{"formula": "Zn8Ag3", "sg": "C2/m, No. 12", "xc": "HISS", "calculated bandgap energy [eV]": 0.00}
{"formula": "CdCsP3O6", "sg": "R3, No. 146", "xc": "r²SCAN", "calculated bandgap energy [eV]": 3.72}
{"formula": "Ge2SnSiO8", "sg": "Pmmm, No. 47", "xc": "HSE06", "calculated bandgap energy [eV]": 3.56}
{"formula": "CuSbF6", "sg": "Fm-3m, No. 225", "xc": "PBEsol", "calculated bandgap energy [eV]": 0.00}
{"formula": "VMo2Se2Te4", "sg": "P3m1", "case": "on the lattice of HfMo2Se2Te4", "xc": "SCAN+rVV10", "calculated bandgap energy [eV]": 0.00}
{"formula": "PtSnS2Se2", "sg": "Pm, No. 6", "xc": "HSE06+D3(BJ)", "calculated bandgap energy [eV]": 1.12}
{"formula": "Co4Au5In", "sg": "P4/mmm", "xc": "HSE06", "remark": "doubtful: it relaxed to a cell whose proportions differ from the given one's by over 8%", "calculated bandgap energy [eV]": 0.00}
{"formula": "W3S2Se4", "sg": "P3m1, No. 156", "xc": "optB88-vdW", "calculated bandgap energy [eV]": 0.82}
{"formula": "SiO2", "sg": "C2/m", "xc": "vdW-DF2", "calculated bandgap energy [eV]": 4.98, "experiment": "SiO2 (quartz, P3121): band gap 9.0 eV (approximate)"}
{"formula": "Pb3In2O6", "sg": "I4/mmm", "xc": "PBEsol", "calculated bandgap energy [eV]": 1.20}
{"formula": "Fe3SnSe2", "sg": "P63/mmc", "case": "on the lattice of Fe3SnTe2", "xc": "HSE06", "calculated bandgap energy [eV]": 0.00}
{"formula": "CrB-type YGe", "sg": "Cmcm", "xc": "AM05", "calculated bandgap energy [eV]": 0.00, "experiment": "band gap 0 eV (metallic, no gap)"}
{"formula": "BiNbO4", "sg": "Cmc21", "case": "-2% uniaxial strain along [100]", "xc": "OFR2", "calculated bandgap energy [eV]": 2.55, "experiment": "unstrained BiNbO4 (phase not stated): band gap 3.5 eV"}
{"formula": "Mg3HgAu2", "sg": "P4/mmm", "case": "on the lattice of Mg3IrAu2", "xc": "r²SCAN", "calculated bandgap energy [eV]": 0.00}
{"formula": "Zr4Ir4FeCoNi2Al4", "sg": "I-42m", "case": "+1.5% biaxial strain in the (001) plane", "xc": "PBEsol+DMFT", "calculated bandgap energy [eV]": 0.00}
{"formula": "hexagonal NiSrO3", "case": "under 3 GPa", "xc": "rev-vdW-DF2", "calculated bandgap energy [eV]": 1.08}
{"formula": "Hg3ZnSTe3", "sg": "R3m, No. 160", "xc": "PBEsol", "calculated bandgap energy [eV]": 0.00}
{"formula": "AlCuSiTe4", "sg": "I-4, No. 82", "xc": "WC", "calculated bandgap energy [eV]": 1.08}
{"formula": "Na2InBiI6", "sg": "R3", "case": "+0.5% biaxial strain in the (0001) plane", "xc": "HSE06", "calculated bandgap energy [eV]": 2.28}
{"formula": "BiBaO3", "sg": "Pm-3m, No. 221", "xc": "HSE06", "calculated bandgap energy [eV]": 0.00}
{"formula": "HfCu2Zn", "sg": "P4/mmm", "xc": "HSE06", "calculated bandgap energy [eV]": 0.00}
{"formula": "Hf2TaVCr8", "sg": "P-4m2", "xc": "HSE06", "calculated bandgap energy [eV]": 0.00}
{"formula": "Zn3MgTe4", "sg": "P-43m, No. 215", "xc": "HISS", "calculated bandgap energy [eV]": 2.69, "experiment": "Zn3MgTe4 (alloy, F-43m): band gap 2.4 eV (UV-vis-NIR transmittance)"}
{"formula": "Bi3Ba4LiO12", "sg": "Im-3m, No. 229", "case": "uniaxial strain ε = +1% along [111]", "xc": "HSE06", "remark": "doubtful: two programs disagree under PBEsol", "calculated bandgap energy [eV]": 2.04}